First-principles data

Within CHGNet 0.3.0 (machine-learned potential), c-BN (+1.5% uniaxial strain along [111]) is found to have a strain-induced change in total energy of 2.291 meV/atom and a σ (uniaxial, tension positive) of 8.670 GPa.
Within DFT (PBEsol), monoclinic LiMnSeTe (Cm, No. 8) (-3% uniaxial strain along [100]) is found to have a calculated electronic band gap of 0.00 eV.
Within DFT (PBEsol), rhombohedral scandium aluminum oxide ScAlO₃ (R3m, No. 160) is found to have a hole effective mass mh* harmonically averaged over directions of 1.048 m₀.
trigonal gallium indium phosphide Ga₇InP₈ (P3m1, No. 156) was studied in r2SCAN meta-GGA, where its formation energy from the elements equals -0.47 eV/atom.
Experiment gives WSSe (alloy, P63/mmc) an optical gap of 1.77 eV (1 layer, micro-photoluminescence peak). hexagonal WSSe (P-6m2, No. 187) was studied in PBE+D3(BJ), where its calculated smallest valence-to-conduction band gap at the same k-point equals 0.968 eV.
Within r2SCAN meta-GGA, monoclinic HfGe₂Si₃N₈ (C2, No. 5) (-3% biaxial strain in the (001) plane, other dimensions held) is found to have an average electron effective mass of 0.51 m₀.
Within DFT (PBE), monoclinic Y₃InGa₃AlN₈ (Pm, No. 6) (+2% uniaxial strain along [001]) is found to have an average volume per atom of 14.6 Å³/atom.
Within DFT (PBEsol), TaNb2C3 (R32) (+3% uniaxial strain along [0001], other dimensions held) (remark: without LO-TO splitting) is found to have a highest phonon wavenumber at q = 0 (without LO–TO splitting) of 494 1/cm.